Compound  Space group  Case  Functional  Remark  Result  experiment
Cu4Zn8Sn  No. 12  neutral vacancy on the zinc sublattice (VZn) (14-fold site), 26-site supercell  HISS  -  density of states N(E) averaged over approximately EF ± 0.4 eV 0.236 states/eV per atom  -
sillimanite (Al2SiO5)  -  aluminum-site iron (FeAl) (6-fold site), substitution level 1/8  HSE06  -  calculated maximum bandgap in the neighbourhood of the Fermi energy 3.837 eV; calculated energy gap between occupied and unoccupied states 3.837 eV; total magnetic moment per cell 5 Bohr magnetons; largest single-site spin moment (m_max) 4.185 Bohr magnetons  undoped Al2SiO5 (Pnma): band gap 9.1 eV (single crystal, XPS valence edge plus core-level electron energy loss onset)
Mo  Im-3m  -  MS1  -  density of states N(E) averaged over approximately EF ± 0.4 eV 0.624 states/eV per atom  -
Cu2NiO3  No. 59  (010) surface, 9.3-Å-thick slab  r2SCAN  not the ground state  density of states N(E) averaged over approximately EF ± 0.2 eV 0.372 states/eV per atom; electron spin polarization in an energy window around EF 2.33 %  -
K4AgCl5  No. 79  (100) surface, 14.3-Å-thick slab  PBEsol+D3  -  IP 4.95 eV  -
Sc4BBi2  No. 139  (001) surface, 7.5-Å-thick slab  HISS+SOC  -  density of states N(E) averaged over approximately EF ± 0.2 eV 0.695 states/eV per atom  -
MoNi2Si2  No. 127  silicon-site antimony (SbSi), substitution level 1/12  optB86b-vdW  -  density of states N(E) averaged over approximately EF ± 0.4 eV 0.316 states/eV per atom  -
Mg2Zn3S2Te3  No. 160  (11-20) surface, 4.2-Å-thick slab  HSE06  -  calculated Eg^dir 3.572 eV  -